BaLaPd2P2 in P-3m1, at 6 gigapascals by PET-MAD-S 1.6 (machine-learned potential) -> volume per atom 21.1 A^3/atom
HfZrInN in P-3m1 by MACE-MPA-0 (machine-learned potential) -> volume per atom 17.2 A^3/atom
MoNi5 in Cmmm, at 8 gigapascals by PET-OMAD-S (machine-learned potential) -> volume per atom 10.7 A^3/atom
zinc-blende ScN in F-43m by PBE0 -> volume per atom 14.5 A^3/atom; vs measured: ScN (Fm-3m): volume = 11.39 Å³/atom (diffraction)
MgLa4Al in P4/mmm by BEEF-vdW -> volume per atom 32.0 A^3/atom
RuPt4 in I4/m by DFT-PBEsol -> volume per atom 14.7 A^3/atom
MoAl in P6_3/mmc by DFT-HSE06 -> volume per atom 15.3 A^3/atom
ordered W0.5Mo0.5O3 in R3m by mBEEF -> volume per atom 14.2 A^3/atom
LaTaN2Te in P4mm by DFT-r2SCAN -> volume per atom 20.8 A^3/atom
Cs2YbCl4 in I4/mmm, -0.75% isotropic strain within the (001) plane by SevenNet-0+D3(BJ) (machine-learned potential) -> volume per atom 34.6 A^3/atom
ordered Sn0.25Si0.25Ge0.5 in Fmm2 by SOGGA -> volume per atom 25.9 A^3/atom
MgZnCd2Te4 in Pm by PET-OMAD-S (machine-learned potential) -> volume per atom 32.4 A^3/atom
MgHg3ZnTe5 in R3m, at 1.5 GPa by DFT-r2SCAN -> volume per atom 32.6 A^3/atom
BeCdO2 in I-42d, uniaxially strained by -2% along [100] by DFT-r2SCAN -> volume per atom 10.4 A^3/atom
In2Ga4AlP7 in Imm2, uniaxially strained by +2% along [100] by PET-MAD-S 1.6 (machine-learned potential) -> volume per atom 22.0 A^3/atom
Al5Bi3Se3 in Pmm2 by PET-MAD-S 1.6 (machine-learned potential) -> volume per atom 30.2 A^3/atom
Mo3Rh2Pt in P4/mmm by DFT-r2SCAN -> volume per atom 14.7 A^3/atom
YScCu2Si2 in Imm2 by DFT-r2SCAN -> volume per atom 17.3 A^3/atom
HfTe in I4_1md by DFT-HSE06 -> volume per atom 23.0 A^3/atom
La4Ti3O12 in R-3, +2.25% biaxial strain in the (0001) plane by PET-OMAD-S (machine-learned potential) (remark: doubtful: the cells may differ in a second way, such as a distortion that only some of them made, so their differences needn't come from the stated change) -> volume per atom 12.7 A^3/atom; vs measured: unstrained La4Ti3O12 (R-3): volume = 12.33 Å³/atom (diffraction)
TlCdRhI6 in P312 by DFT-HSE06 -> volume per atom 40.3 A^3/atom
Cu3N in Pm-3m, +0.75% biaxial strain in the (001) plane by DFT-PBEsol -> volume per atom 13.5 A^3/atom; vs measured: unstrained Cu3N (Pm-3m): volume = 13.87 Å³/atom (diffraction)
AlB2-type TiB2 by DFT-HSE06 -> volume per atom 8.4 A^3/atom; vs measured: volume = 8.55 Å³/atom (diffraction)
ordered In0.8Al0.2P in R3m by HISS -> volume per atom 24.2 A^3/atom